Computed values

Ba4ScSbTa2O12 (P4/mmm), +2% uniaxial strain along [110], other dimensions held by DFT (r2SCAN) => computed energy gap 0.00 eV
alpha-CaGe2, ε_biax = +3% in the (0001) plane, all other strains zero by PET-MAD-S 1.6 (machine-learned potential) => strain energy per atom 17.36 meV atom⁻¹, average in-plane normal stress (+ tensile, − compressive) 3.722 GPa
ferroelectric orthorhombic HfO2 by DFT (PBEsol) => shear modulus (VRH average) 114.1 GPa, Hill Young's modulus EH 292.2 GPa, Hill-averaged Poisson ratio 0.281, aggregate compressional wave velocity VP 5.947 km/s, aggregate shear-wave velocity VS 3.285 km/s; vs observed: HfO2 (P21/c): shear modulus = 109.2 GPa (powder, sonic resonance at room temperature); HfO2 (monoclinic, P21/c): Young's modulus = 240 GPa (298 K); HfO2 (phase not stated): Poisson's ratio = 0.25 (bulk value)
NaSbO3 (No. 127) by DFT (PBEsol) => E_f -1.63 eV per atom
SnCl2 (No. 164) by DFT (LDA) => volume 27.2 Å³ per atom; vs observed: SnCl2 (Pnma): volume = 26.49 Å³/atom (diffraction)
FeZrCa2O6 (No. 225) by DFT (PBE) => volume 12.0 Å³ per atom
BaTiO2S (Pm), -2.4% uniaxial strain along [010], other dimensions held by DFT (PBE) => harmonic average of the effective mass of holes over crystal directions 0.696 m_e, strain energy per atom 5.213 meV atom⁻¹, uniaxial tensile stress (negative in compression) -3.640 GPa
GaZnHgAs2 (No. 10) by DFT (PBE) => E_f 0.10 eV per atom
tetragonal TiBaO3, -2.4% (110) biaxial strain by rigid-ion Morse (force field) (remark: doubtful) => volume 12.4 Å³ per atom; vs observed: unstrained TiBaO3 (P4mm): volume = 12.86 Å³/atom (diffraction)
SnSi7 (No. 146) by CHGNet 0.3.0 (machine-learned potential) => lowest zone-centre optic mode frequency (negative when imaginary) 90.48 cm-1
Ag3Ti (No. 221) by DFT (PBE) => C12 88.35 GPa, C44 39.11 GPa, Hill-averaged Poisson ratio 0.400
GaInN2 (No. 8), +1.6% uniaxial deformation along [100], cell otherwise fixed by GLLB-SC => computed minimum direct band gap 0.906 eV; vs observed: In0.5Ga0.5N (alloy, wurtzite, P63mc): band gap = 1.75 eV (film, 295 K, optical absorption)
Al3GaIn2P6 (No. 8) by DFT (PBE) => mean distance between the phosphorus site and the 4 closest atoms 2.449 Å
GaInS2 (No. 160), -2% (0001) biaxial strain by PBE+D3(BJ) (remark: without LO-TO splitting) => top zone-centre optical mode 336 cm-1
Ru4GeSi3 (No. 146) by MACE-MPA-0 (machine-learned potential) => lowest zone-centre optic mode frequency (negative when imaginary) 118.8 cm-1
Al2InP3 (No. 156) by GW (G₀W₀@LDA) => computed minimum direct band gap 2.298 eV
GeS2 (No. 72) by r2SCAN+D3(BJ) => unit-cell edge length a 5.938 Å, b-axis length 8.916 Å, lattice constant c 5.855 Å, ρ 2.930 g/cm3, average nearest-neighbor distance 2.227 Å, minimum distance from Ge to its nearest neighbors 2.227 Å; vs observed: GeS2 (orthorhombic, Fdd2): density = 2.94 g/cm³ (single crystal)
AgSn3 (P-6m2) by DFT (PBE) (remark: without LO-TO splitting) => top zone-centre optical mode 117 cm-1
PbSi4C5 (No. 160), -3.6% (0001) biaxial strain by GFN1-xTB (tight binding) => conduction-band effective mass 0.74 m_e
Zr2SrBaO6 (No. 25) by LAK (remark: doubtful: it includes the strain energy of another functional's geometry) => E_f -3.64 eV per atom
InGaAl2N4 (Cm) by DFT (PBE) => unit-cell edge length a 12.01 Å, b-axis length 3.248 Å, lattice constant c 11.31 Å, ρ 5.022 g/cm3, average nearest-neighbor distance 1.939 Å, conventional-cell β 118.0 deg
AlGaIn2As4 (No. 160) by PBE+D3(BJ) => computed energy gap 0.00 eV
CrReS6 (P4/m) by DFT (PBE) (remark: doubtful: it includes the strain energy of another functional's geometry) => E_f -0.09 eV per atom
Mn2Y2O7 (No. 227) by DFT (LDA) => maximum spin magnetic moment on a single atom 2.957 Bohr magnetons
NiGa2S4 (C2/m), +1.5% uniaxial strain along [010], other dimensions held by rev-vdW-DF2 => net magnetic moment μ 0.00 μ_B/atom
PbCdTe2 (P-6m2), at 3 GPa by DFT (LDA) => computed energy gap 0.00 eV
Ga4TeSe2S (No. 156), +3% (0001) biaxial strain by PET-MAD-S 1.6+D3(BJ) (machine-learned potential) => volume 26.0 Å³ per atom
ZnSnTe2 (No. 166), 2 GPa by PBEsol+D3(BJ) => density of states within about 0.2 eV of the Fermi energy 0.324 states/eV per atom, ⟨vF⟩ 8.397 10⁵ m/s
NiCo2FeB4 (No. 6), 4 GPa by DFT (PBE) => net magnetic moment μ 0.00 μ_B/atom
CoSi2 (No. 139) by GFN1-xTB (tight binding) => Debye temperature (elastic) 400.0 K; vs observed: CoSi2 (Fm-3m): Debye temperature = 510 K
AlScSb2 (No. 123) by DFT (PBEsol) => E_f -0.39 eV per atom
ZnHgSeTe (No. 160), +2% uniaxial deformation along [11-20], cell otherwise fixed by hybrid DFT (HSE06) (remark: doubtful: it includes the strain energy of another functional's geometry) => strain energy per atom 6.778 meV atom⁻¹